Computed values

SrMnHf₂O₆ (R3) by r2SCAN+U → ρ_calc 7.62 g/cm³, formation energy with respect to competing phases 54 meV per atom
Cs₂HgSn (P-4m2) by DFT (r2SCAN) → cell volume per atom 51.1 Å³/atom
NaCrH₄ (P2₁/c) by DFT (r2SCAN) → transport spin polarization for the optimal current direction 0.0 %, maximum altermagnetic splitting ΔE_max 0.00 eV, mean altermagnetic spin-splitting energy ⟨ΔE⟩ 0.000 eV, energy of the lowest non-altermagnetic order relative to the lowest altermagnetic order -2.6 meV per magnetic atom
CoMnF8 (P-1), element: Li by r2SCAN+U → mean potential for lithium intercalation 6.99 V, gravimetric capacity when filled with Li 98 mAh/g
Rb₂NiP₂ (Pmma) by DFT (r2SCAN) → cell volume per atom 29.6 Å³/atom
Na-ordered P2-NaCo₂O₄ by r2SCAN+rVV10 → formation energy per atom -1.49 eV per atom
Heusler Ni₂CuSb by DFT (r2SCAN) → ρ_calc 9.67 g/cm³, formation energy with respect to competing phases 67 meV per atom, crystal binding energy relative to isolated atoms 4.00 eV per atom, total DOS at the Fermi energy 0.47 per eV per atom
BaPd(IO₃)₄ (P1) by DFT (r2SCAN) → cell volume per atom 16.9 Å³/atom [experiment: volume 16.60 Å³/atom (293 K, diffraction)]
ZrZnGe (P4/nmm), non-spin-polarized by DFT (r2SCAN) → calculated electronic band gap 0.00 eV
Mn₃Ni₅Be₈ (I4/mmm) by r2SCAN+rVV10 → calculated electronic band gap 0.00 eV
CdGaCrF₅ (Pmmm) by r2SCAN+U → energy of the lowest non-ferromagnetic order relative to the ferromagnetic state -31 meV per magnetic atom
lutetium tellurate (Lu₂TeO₆) (P-31c) by DFT (r2SCAN) → formation energy per atom -2.65 eV per atom
Ca₂GeSiN₄ (I-4), gap: G0W0, wavelength: 589, thickness: 500 by r2SCAN with independent particles and G0W0's gap, at long wavelengths → static refractive index in the independent-particle approximation 2.12, long-wavelength birefringence in the independent-particle approximation 0.053
EuRhCuP2 (P4/nmm) by DFT (r2SCAN) → bulk modulus B 67 GPa
CoAuSb₂ (P-3m1) by DFT (r2SCAN) (remark: the magnetic order is undecided) → maximum local magnetic moment 0.63 Bohr magnetons, μ_0M_s 0.09 T, absolute DOS spin polarization at EF 12 %, energy of the lowest non-ferromagnetic order relative to the ferromagnetic state 3 meV per magnetic atom
BaSr₅O₆ (Cmmm) by hybrid DFT (HSE06) → formation energy per atom -2.70 eV per atom
MnFeCrTcO₆ (R3) by r2SCAN+U → formation energy per atom -1.93 eV per atom
RbNa₂Au₃Bi₂ (R-3m) by r2SCAN+rVV10 → ρ_calc 8.62 g/cm³, crystal binding energy relative to isolated atoms 2.81 eV per atom
RbTiI₃ (P6₃/mmc) by r2SCAN+rVV10 → calculated electronic band gap 0.73 eV
RbCd(CO₃)F (P-6c2) by hybrid DFT (HSE06) → calculated lowest direct bandgap 5.00 eV [experiment: band gap 5.05 eV (powder, 295 K, UV-vis diffuse reflectance)]
CsTlBaCl₄ (I4/mmm) by hybrid DFT (HSE06) → calculated lowest direct bandgap 4.58 eV
RbV2Se4 (Pnnm) by r2SCAN+rVV10 → cell volume per atom 25.0 Å³/atom
EuHfO₃ (Imma) by r2SCAN+rVV10 → formation energy per atom -3.68 eV per atom
MnPtSi (Pnma) by DFT (r2SCAN) → bulk modulus B 136 GPa